Calculated properties

crystal	space group	system	method	remark	result	experimental value
orthorhombic Pb2AcNaSeS3	Imm2	-	PBEsol	-	CBM effective mass 0.26 m₀	-
Li8ZnCdN4	P2/m	-	LDA	-	CBM effective mass 0.59 m₀	-
tetragonal ZnCs2F5	P4/mmm	-	WC	-	density of states within about 0.4 eV of the Fermi energy 0.575 states/eV per atom	-
stannite Cu2CdSnS4	I-42m	Fe substituting for Cu, 1 in 8	MS-PBEl	-	net spin magnetisation per cell 3.074 μ_B; maximum site-projected spin moment 2.803 μ_B	-
orthorhombic Al2Zn2Ca	Cmme	Ge_Al defect (5-fold site), 1 in 12	PBEsol	-	substitution energy -0.57 eV	-
hexagonal perovskite Ta4Ba5O15	-	Bi_Ta defect (3-fold site), 1 in 4	r2SCAN	-	calculated max. energy gap near E_F 2.339 eV; calculated HOMO-LUMO energy gap ΔE_HL 2.339 eV	undoped Ta4Ba5O15 (hexagonal layered perovskite, P-3m1): optical gap 3.97 eV (powder, 298 K, UV-vis diffuse reflectance)
WAl	Fd-3m	(110) surface, 8.8 Å film	r2SCAN	-	density of states within about 0.2 eV of the Fermi energy 0.560 states/eV per atom	-
stannite HgCu2SiTe4	-	Ru_Hg defect, 1 in 4	r2SCAN	-	a-axis lattice constant 6.127 Å; c 11.70 Å; average bond length at the dopant site (4 nearest neighbors) 2.565 Å; relative change in volume per atom -2.002 %	-
hexagonal Ni2La2AsP	P-6m2	(11-20) face, 6.1 Å film	PBEsol	-	ionization energy 3.46 eV	-
monoclinic HgRbSbSe3	P2_1/c	Al_Hg defect, 1 in 4	HSE06	doubtful: the k-mesh, or the interpolation on it, may be too coarse	calculated max. energy gap near E_F 1.015 eV	undoped HgRbSbSe3 (P21/c): optical gap 1.7 eV (roughly, at an unstated temperature, by diffuse reflectance)
monoclinic Tl3Rb3Cl2Br4	Cm	-	PBEsol	-	cell volume per atom 36.0 A^3/atom	-
tetragonal In2AgNaTe4	I-42m	(100) face, 6.4 Å film	HSE06	-	calculated VBM–CBM gap 1.62 eV	-